DFT results

orthorhombic Ga<sub>2</sub>PbO<sub>4</sub> in Ama2 was studied in DFT (PBE), where its mass density equals 6.14 g/cm^3 and its cohesion energy equals 4.60 eV/atom.
Within r²SCAN+rVV10, trigonal NbTiTe<sub>4</sub> in P3m1 is found to have a mass density of 6.44 g/cm^3, an energy above the lowest-energy combination of other phases of 9 meV/atom, a cohesion energy of 4.30 eV/atom and a density of states at the Fermi level of 0.37 per eV per atom.
monoclinic Fe<sub>5</sub>Li<sub>3</sub>O<sub>9</sub> in P2<sub>1</sub> was studied in DFT (r2SCAN), where its mass density equals 3.67 g/cm^3, its energy above the lowest-energy combination of other phases equals 52 meV/atom and its cohesion energy equals 4.97 eV/atom.
cubic Ni<sub>6</sub>MgCaC<sub>2</sub> in Fm-3m was studied in DFT (PBE), where its mass density equals 6.23 g/cm^3, its energy above the lowest-energy combination of other phases equals 70 meV/atom, its cohesion energy equals 4.83 eV/atom and its density of states at the Fermi level equals 1.14 per eV per atom.
scheelite-type europium(II) molybdate was studied in DFT (r2SCAN), where its mass density equals 6.22 g/cm^3, its energy above the lowest-energy combination of other phases equals -124 meV/atom, its cohesion energy equals 5.97 eV/atom and its density of states at the Fermi level equals 0.23 per eV per atom.
monoclinic CrScF<sub>5</sub> in C2/m was studied in r²SCAN+U+rVV10, where its mass density equals 3.07 g/cm^3 and its energy above the lowest-energy combination of other phases equals 39 meV/atom.
Within DFT (r2SCAN), Zr5Pt3Be in P63/mcm is found to have a mass density of 10.46 g/cm^3, an energy above the lowest-energy combination of other phases of 108 meV/atom, a cohesion energy of 6.23 eV/atom and a density of states at the Fermi level of 0.84 per eV per atom.
Experiment gives LiH (Fm-3m) a density of 0.78 g/cm³ (relative density) and a cohesive energy of 2.49 eV per atom (with the zero-point energy taken out). hexagonal lithium hydride in P6<sub>3</sub>/mmc was studied in DFT (PBE), where its mass density equals 0.71 g/cm^3 and its cohesion energy equals 2.33 eV/atom.
monoclinic BC<sub>8</sub>N in Pc was studied in r²SCAN+rVV10, where its mass density equals 2.29 g/cm^3, its energy above the lowest-energy combination of other phases equals 29 meV/atom and its cohesion energy equals 7.53 eV/atom.
Within DFT (r2SCAN), triclinic MoNaSi<sub>2</sub>O<sub>6</sub> in P-1 is found to have a mass density of 4.06 g/cm^3 and a cohesion energy of 5.88 eV/atom.
tetragonal Zn<sub>2</sub>Li<sub>10</sub>O<sub>7</sub> in I-4m2 was studied in DFT (r2SCAN), where its mass density equals 3.11 g/cm^3, its energy above the lowest-energy combination of other phases equals 35 meV/atom and its cohesion energy equals 3.93 eV/atom.
Within DFT (r2SCAN), orthorhombic CdNa<sub>2</sub>H<sub>4</sub> in Ama2 is found to have a mass density of 2.70 g/cm^3 and a cohesion energy of 1.92 eV/atom.
cubic AuPtLuTm in F-43m was studied in DFT (PBE), where its mass density equals 14.38 g/cm^3, its energy above the lowest-energy combination of other phases equals 39 meV/atom and its density of states at the Fermi level equals 0.63 per eV per atom.
Within DFT (r2SCAN), Mn2Fe2O5 in C2/m is found to have a mass density of 5.11 g/cm^3, an energy above the lowest-energy combination of other phases of 54 meV/atom, a cohesion energy of 5.11 eV/atom and a density of states at the Fermi level of 0.09 per eV per atom.
MgHAsO4 in Pm was studied in DFT (r2SCAN), where its mass density equals 4.52 g/cm^3, its energy above the lowest-energy combination of other phases equals 107 meV/atom and its cohesion energy equals 4.35 eV/atom.
orthorhombic CdSrSb<sub>2</sub> in Pnma was studied in r²SCAN+rVV10, where its mass density equals 6.24 g/cm^3, its energy above the lowest-energy combination of other phases equals 2 meV/atom, its cohesion energy equals 2.92 eV/atom and its density of states at the Fermi level equals 0.07 per eV per atom.
Li5Mg2B3N6 in P3m1 was studied in DFT (r2SCAN), where its mass density equals 1.98 g/cm^3, its energy above the lowest-energy combination of other phases equals 34 meV/atom and its cohesion energy equals 4.66 eV/atom.
triclinic Sn<sub>2</sub>InRbTe<sub>6</sub> in P1 was studied in r²SCAN+rVV10, where its mass density equals 5.16 g/cm^3, its energy above the lowest-energy combination of other phases equals 28 meV/atom and its cohesion energy equals 2.99 eV/atom.
orthorhombic W<sub>2</sub>BaKO<sub>3</sub>N<sub>3</sub> in Cmc2<sub>1</sub> was studied in DFT (r2SCAN), where its mass density equals 7.43 g/cm^3 and its cohesion energy equals 5.82 eV/atom.
tetragonal PdRh<sub>2</sub>NiMn<sub>4</sub> in P4/mmm was studied in DFT (r2SCAN), where its mass density equals 8.82 g/cm^3, its energy above the lowest-energy combination of other phases equals 15 meV/atom, its cohesion energy equals 4.48 eV/atom and its density of states at the Fermi level equals 0.30 per eV per atom.
Within r²SCAN+rVV10, cubic ZrRbCsI<sub>6</sub> in F-43m is found to have a mass density of 4.62 g/cm^3, an energy above the lowest-energy combination of other phases of 5 meV/atom and a cohesion energy of 3.25 eV/atom.
monoclinic GaScBi<sub>2</sub>O<sub>6</sub> in Cm was studied in r²SCAN+rVV10, where its mass density equals 7.89 g/cm^3 and its cohesion energy equals 5.06 eV/atom.
UAs2 in P4/nmm was studied in DFT (r2SCAN), where its mass density equals 9.80 g/cm^3, its energy above the lowest-energy combination of other phases equals -50 meV/atom, its cohesion energy equals 4.62 eV/atom and its density of states at the Fermi level equals 0.46 per eV per atom.
tetragonal Ni<sub>2</sub>MgO<sub>3</sub> in I4/mmm was studied in DFT (r2SCAN), where its mass density equals 5.72 g/cm^3 and its cohesion energy equals 5.00 eV/atom.